hybrid DFT (HSE06) run on MgZn₃Te₄ (No. 215) finished: energy of formation = -0.71 eV/atom
DFT (LDA) run on HgSnSe (No. 67), biaxial ε_∥ = +2%, (001) plane finished: lowest optical phonon at the zone centre (negative if imaginary) = -53.68 cm⁻¹
DFT (r2SCAN) run on Ga₅P₂As₂Sb (No. 44) (remark: without LO-TO splitting) finished: top optical phonon = 365 cm-1
RS-DDH run on Mg₂HgZn₂S₅ (No. 160) finished: calculated smallest direct gap = 2.514 eV
PBEsol+SOC run on Fr2TlGaCl6 (Fm-3m) finished: energy of formation = -1.49 eV/atom
GFN1-xTB (tight binding) run on Al₅P₃As₂ (No. 119) finished: lowest optical phonon at the zone centre (negative if imaginary) = 63.92 cm⁻¹
hybrid DFT (HSE06) run on Ag₂TeS₃ (No. 9) finished: calculated smallest direct gap = 1.867 eV
DFT (PBEsol) run on In₂B₂P₃Sb (No. 160) finished: energy of formation = 0.14 eV/atom
HSE06+D3 run on Se (Cmcm) finished: volume = 31.1 Å³/atom; vs experiment: Se (P21/c): volume 28.47 Å³/atom (173 K, diffraction)
r2SCANh run on MgZn3Se3Te (R3m) finished: calculated smallest direct gap = 1.786 eV
hybrid DFT (HSE06) run on KTlCu₂Cl₄ (No. 23) (remark: doubtful) finished: calculated band gap = 4.06 eV
DFT (PBEsol) run on CaCuF₆ (No. 148), biaxial ε_∥ = +1.6%, (0001) plane (remark: doubtful: the average over energy may be far from the value at the Fermi level itself, and can even change the other way) finished: density of states within about 0.2 eV of the Fermi level = 0.666 states/eV per atom
DFT (PBEsol) run on CaAg2La (Fm-3m), on the lattice of CaMg2La finished: mean distance to the nearest neighbour = 3.394 Å, mean distance from the Ag site to its 8 nearest neighbours = 3.394 Å
PET-OMAD-S (machine-learned potential) run on ScSn₂ (No. 63) finished: volume = 22.7 Å³/atom
vdW-DF-cx run on YSc₂In₃Te₆ (No. 12) finished: volume = 30.9 Å³/atom
DFT (PBEsol) run on NbSi₃C₃Sn (No. 6) finished: lowest optical phonon at the zone centre (negative if imaginary) = 102.7 cm⁻¹